First-principles data

Calculations on MgTl2C2 (space group #164) with DFT (PBE) yield a density of states within about 0.2 eV of the Fermi energy of 0.377 states/eV per atom.
Calculations on MgCd3Zn2S6 (space group #156) (-1% biaxial strain in the (0001) plane) with DFT (PBE) yield a strain along the (0001) plane normal of 0.723 %.
With DFT (PBE), we obtain for HfPt3Si4 (space group #6) (+1.6% uniaxial strain along [100]) an average volume per atom of 16.4 Å3/atom.
Experimentally, RuSi (P213) has a band gap of 0.31 eV (activated resistivity). With DFT (PBEsol), we obtain for RuSi (space group #194) (started as NiAs type) a computed bandgap of 0.00 eV.